Task: estimate the r2SCAN result for the (10-10) surface of AlZr3N2 (space group P63/mmc) (remark: on (10−10), with the saddle 0.22 eV below the gas).
Answer: dissociative adsorption barrier of gas-phase H$_{2}$ (r2SCAN) 0 eV

Q: What does r2SCAN+rVV10 give for the titanium niobium selenide TiNbSe$_{5}$ (space group P$\bar{1}$)?
A: The volume per atom is 22.3 Å³ per atom.

Q: What does r2SCAN+rVV10 give for the uranium hafnium carbide UHf$_{4}$C$_{5}$ (space group R$\bar{3}$m)?
A: The maximum local moment m$_{max}$ is 1.08 μ_B, the saturation magnetization is 0.00 T, the abs(P(E$_{F}$)) is 0.00 % and the min(E$_{non}$-FM) − E$_{FM}$ is -9 meV per magnetic atom.

Q: What does r2SCAN give for the (010) facet of Ga$_{2}$GeO$_{5}$ (space group P$\bar{1}$) (on: cation)?
A: The adsorption energy of H$_{2}$O at a cation site is -1.10 eV, the adsorption energy of NH$_{3}$ at a cation site is -1.30 eV and the E$_{ads}$(H$_{2}$O) − E$_{ads}$(NH$_{3}$) on a metal or metalloid ion is 0.20 eV.

Q: What does r2SCAN give for the strontium nickel germanide Sr$_{3}$Ni$_{4}$Ge$_{4}$ (space group Immm)?
A: The theoretical density is 6.02 g/cm³, the formation energy ΔE$_{cp}$ relative to the most competing phases is 56 meV atom⁻¹, the E$_{coh}$ is 4.06 eV atom⁻¹ and the DOS(E$_{F}$) is 0.55 per eV per atom.

Q: What does r2SCAN give for MnSi$_{15}$N$_{32}$ (space group R$\bar{3}$)?
A: The formation energy per atom is -0.59 eV atom⁻¹.

Experimentally, RhAs (Pnma) has a density of 9.72 g/cm³ (cherepanovite, natural mineral with minor Ru, Pt, Ni, calculated from X-ray cell).
Task: estimate the r2SCAN result for cherepanovite (rhodium monoarsenide).
Answer: theoretical density 9.46 g/cm³, formation energy ΔE$_{cp}$ relative to the most competing phases 23 meV atom⁻¹, E$_{coh}$ 4.68 eV atom⁻¹ and DOS(E$_{F}$) 0.43 per eV per atom

Task: estimate the r2SCAN+rVV10 result for the barium lanthanum magnesium oxide BaLa$_{2}$MgO$_{5}$ (space group Immm).
Answer: B$_{0}$ 120 GPa

Q: What does r2SCAN give for Sc$_{5}$SiSe$_{5}$ (space group C2/m)?
A: The formation energy per atom is -1.75 eV atom⁻¹.

Q: What does r2SCAN give for the hafnium titanium nitride HfTi$_{2}$N$_{3}$ (space group P$\bar{3}$m1)?
A: The formation energy per atom is -1.90 eV atom⁻¹.

Task: estimate the r2SCAN result for the (102) facet of calcium palladium phosphide Ca$_{2}$Pd$_{5}$P$_{2}$ (space group P4/mmm).
Answer: E$_{surf}$ 1.19 J/m²

Q: What does r2SCAN give for the calcium palladium germanide CaPd$_{4}$Ge$_{2}$ (space group P4$_{2}$/mnm)?
A: The theoretical density is 8.44 g/cm³, the formation energy ΔE$_{cp}$ relative to the most competing phases is 8 meV atom⁻¹, the E$_{coh}$ is 4.43 eV atom⁻¹ and the DOS(E$_{F}$) is 0.53 per eV per atom.

Task: estimate the r2SCAN result for Y$_{2}$FeAl$_{3}$ intermetallic (space group R$\bar{3}$m).
Answer: formation energy per atom -0.43 eV atom⁻¹

Q: What does r2SCAN+rVV10 give for the sodium indium telluride NaInTe$_{2}$ (space group Ibam)?
A: The magnetic moment is 0.00 μ_B/atom.

Task: estimate the r2SCAN+rVV10 result for LiInSe2 (space group Pna21).
Answer: volume per atom 25.9 Å³ per atom

Task: estimate the r2SCANh result for Ba$_{7}$CaPt$_{8}$Te$_{8}$O$_{48}$ (space group P312).
Answer: formation energy per atom -1.54 eV atom⁻¹

Q: What does a fit to the RPA's screening (on r2SCAN's bands) give for the magnesium cadmium zinc sulfide MgCdZn$_{2}$S$_{4}$ (space group I$\bar{4}$2m)?
A: The screening parameter is 1.24 Å⁻¹.

Task: estimate the r2SCAN result for zinc indium sulfide (space group I$\bar{4}$).
Answer: formation energy per atom -0.82 eV atom⁻¹

Q: What does r2SCAN give for pseudowollastonite-type strontium germanate?
A: The ε$_{elec}$ from r2SCAN is 2.88.

Q: What does DD-r2SCANH with spin-orbit coupling give for magnesium orthotellurate (space group R$\bar{3}$)?
A: The calculated energy gap is 7.05 eV.

Task: estimate the optB86b-vdW result for (NO$_{2}$)$_{8}$PaSb$_{7}$F$_{48}$ (space group Immm).
Answer: magnetic moment 0.00 μ_B/atom

Q: What does PBEsol give for the (411) facet of Sc$_{4}$Sn$_{3}$ intermetallic (space group I$\bar{4}$3d)?
A: The E$_{surf}$ is 1.36 J/m².

Q: What does r2SCAN give for the strontium calcium hafnium oxide SrCa$_{3}$Hf$_{4}$O$_{12}$ (space group Pm)?
A: The formation energy per atom is -3.65 eV atom⁻¹.

Measurements on KInSe2 (C2/c) find an optical gap of 2.71 eV (at an unstated temperature, from a Tauc plot of absorption, on a film).
Task: estimate the HSE06 result for KInSe2 (space group I4/mcm).
Answer: calculated energy gap 2.67 eV

Q: What does r2SCAN give for Zr4TiN5 (space group I4/m)?
A: The theoretical density is 6.91 g/cm³, the formation energy ΔE$_{cp}$ relative to the most competing phases is 49 meV atom⁻¹, the E$_{coh}$ is 7.04 eV atom⁻¹ and the DOS(E$_{F}$) is 0.37 per eV per atom.

Task: estimate the r2SCAN+rVV10 result for the copper mercury selenide Cu$_{2}$HgSe$_{3}$ (space group Cc).
Answer: shear modulus μ 12 GPa and Young's modulus 33 GPa

Task: estimate the r2SCAN result for the (02$\bar{2}$1) facet of iron aluminum germanide Fe$_{6}$AlGe (space group R$\bar{3}$m).
Answer: WF 4.24 eV

Q: What does r2SCAN give for Mn2RhGe3 (space group Cmmm)?
A: The theoretical density is 7.43 g/cm³, the formation energy ΔE$_{cp}$ relative to the most competing phases is 122 meV atom⁻¹, the E$_{coh}$ is 4.11 eV atom⁻¹ and the DOS(E$_{F}$) is 0.36 per eV per atom.

Q: What does HSE06 give for orthorhombic lanthanum lutetium oxide?
A: The HSE06 conduction-band complexity factor is 2, the HSE06 electron effective mass along the lightest direction is 2.28 mₑ, the effective mass m* of electrons along the axis of largest mass from the HSE06 hybrid functional is 2.54 mₑ, the minimum vertical separation between the two lowest conduction bands near the CBM (HSE06) is 0.01 eV, the assured electron Fermi-surface complexity factor N$_{v}$*K* at the HSE06 level is 2 and the assured conduction-band density of states effective mass at the HSE06 level is 3.87 mₑ.

Task: estimate the HSE06 result for Ba$_{8}$Sr$_{8}$Ca$_{8}$Mo$_{7}$SeO$_{48}$ (space group F$\bar{4}$3m).
Answer: calculated E$_{g}$ (with SOC) 3.49 eV

Task: estimate the r2SCAN+rVV10 result for TaNb3In2C2 (space group P3m1).
Answer: magnetic moment 0.00 μ_B/atom

Q: What does r2SCAN give for the (051) facet of tantalum iridium boride Ta$_{2}$Ir$_{3}$B$_{5}$ (space group Imm2)?
A: The E$_{surf}$ is 2.79 J/m².